Computed values

Compound	Symmetry	System	Functional	Remark	Result	expt.
TiMo2	#65	-	PET-OMat-S (machine-learned potential)	-	shear modulus (Hill average) 30.86 GPa; Young's modulus (Hill average) 87.83 GPa; Poisson's ratio (Hill average) 0.423; longitudinal speed of sound in a polycrystal 5.247 km/s; transverse speed of sound in a polycrystal 1.915 km/s; elastic Debye temperature 258.1 K	-
ordered MnHgSe0.5Te1.5	#156	-	DFT (PBEsol)	not the ground state; without LO-TO splitting	highest zone-center phonon 197 cm⁻¹	-
germanium diselenide	#166	fixed HfSe2 cell	r2SCAN+D3(BJ)	-	density of states within about 0.2 eV of the Fermi level 0.244 states/eV per atom; mean Fermi velocity 2.355 10⁵ m/s	-
LaZrPd2Sb2	P-3m1	-	MACE-MPA-0 (machine-learned potential)	-	elastic constant C44 41.86 GPa; Poisson's ratio (Hill average) 0.325; longitudinal speed of sound in a polycrystal 4.185 km/s; transverse speed of sound in a polycrystal 2.132 km/s; elastic Debye temperature 251.0 K	-
Eu2O2Se	#164	-1% strain applied along the [11-20] axis	DFT (PBEsol)	-	mean transverse strain 0.343 %	-
NaO2Cl	#15	+1% strain applied along the [001] axis	DFT (PBEsol)	-	lowest optical phonon at the zone centre (negative if imaginary) 64.80 cm⁻¹; mean electronic relative permittivity 2.677; long-wavelength refractive index (mean over directions) 1.636	-
L12 Pt3In	Pm-3m	+1.6% biaxial strain in the (111) plane, other dimensions held	DFT-LDA	-	density of states within about 0.2 eV of the Fermi level 0.754 states/eV per atom; mean Fermi velocity 3.958 10⁵ m/s; energy relative to the unstrained cell 12.50 meV/atom; mean in-plane stress, positive in tension 7.872 GPa	-
Fr2MnI2Cl4	I4/mmm	-	hybrid DFT (HSE06)	-	volume 36.1 Å³ per atom	-
Sn5SiC6	Cm	-	PET-OMat-S (machine-learned potential)	-	bulk modulus 110 GPa	-
CaPtP	#194	-	PET-OMat-S (machine-learned potential)	-	lowest optical phonon at the zone centre (negative if imaginary) 53.86 cm⁻¹	-
Ba2LaBiO6	#148	-	revTPSS	-	volume 17.2 Å³ per atom	-
BaCdO2	#166	-	hybrid DFT (HSE06)	-	calculated smallest direct gap 3.609 eV	-
STO	#74	-	DFT (PBEsol)	-	highest zone-centre vibration of the computed cell 820.9 cm⁻¹	-
Cd3Hg3Se5Te	#156	(10-10) in-plane biaxial strain of -1%	PET-OMat-S (machine-learned potential)	-	energy relative to the unstrained cell 1.160 meV/atom; mean in-plane stress, positive in tension -0.613 GPa	-
NbAl	#11	-	r2SCAN+rVV10+SOC	-	formation energy -0.34 eV per atom	-
ordered MgSe0.5Te0.5	#166	under 4 GPa	AM05	-	calculated smallest direct gap 1.468 eV	-
ordered GaAs0.5Sb0.5	#166	fixed Al2AsSb cell	DFT (PBEsol)	-	mean distance to the nearest neighbour 2.685 Å; mean distance from the Ga site to its 6 nearest neighbours 2.747 Å	-
CsHSe	P21/m	-	hybrid DFT (HSE06)	-	calculated band gap 3.71 eV	-
rock-salt SrO	Fm-3m	-	WC	-	calculated smallest direct gap 3.308 eV	smallest direct gap 5.79 eV (at X, at an unstated temperature, by optical measurements, on a single crystal)
MgCo3Mn6O16	P3m1	-	DFT (r2SCAN)	not the ground state	volume 10.1 Å³ per atom	-
ordered MgMnSe0.5Te1.5	#115	fixed Mg2Zn2SeTe3 cell	DFT (PBEsol)	-	largest spin moment on one atom 4.305 μB	-
Cs2PbMnBr6	P-3m1	-	r2SCAN+rVV10	doubtful	hole mass (harmonic mean over directions) 1.680 m_e	-
niobium subcarbide	#164	uniaxially strained by -3.6% along [0001], zero transverse strain	hybrid DFT (HSE06)	without LO-TO splitting	highest zone-center phonon 667 cm⁻¹	-
Mg2AuAs	#225	-	DFT (r2SCAN)	-	formation energy -0.46 eV per atom	-
HfAu4Ga	#65	-	hybrid DFT (HSE06)	-	volume 17.7 Å³ per atom	-
ordered In0.8Ga0.2P0.4Sb0.6	#160	-	B3PW91	-	calculated band gap 0.00 eV	-
CaNi3Al2	#191	-	hybrid DFT (HSE06)	without LO-TO splitting	highest zone-center phonon 379 cm⁻¹	-
Hf4AlPb	#97	-	TM	-	density of states within about 0.2 eV of the Fermi level 0.609 states/eV per atom	-
Sc3LiIn3Si2	P-62m	-	DFT (PBEsol)	-	phonon-limited resistivity at 300 K 37.7 μΩ cm	-
Nb3VC2N2	#25	-	PET-OMat-S (machine-learned potential)	-	lowest optical phonon at the zone centre (negative if imaginary) 106.3 cm⁻¹	-
stannic oxide	#1	-	DFT (r2SCAN)	-	volume 27.4 Å³ per atom	SnO2 (P42/mnm): volume 11.92 Å³/atom (diffraction)
IrRh3P4S4	#146	-	DFT (r2SCAN)	doubtful	electron effective mass 0.87 electron masses	-